PBE0 predicts that BiCdO₂Cl (P2₁/m, #11) has an average volume per atom of 19.5 Å^3/atom. In experiments on BiCdO2Cl (P21/m), the volume is 18.65 Å³/atom (293 K, diffraction).
HSE predicts that lithium hydride (LiH) (Fm3̄m, #225) (r2SCAN-optimized structure) has a computed bandgap of 3.97 eV.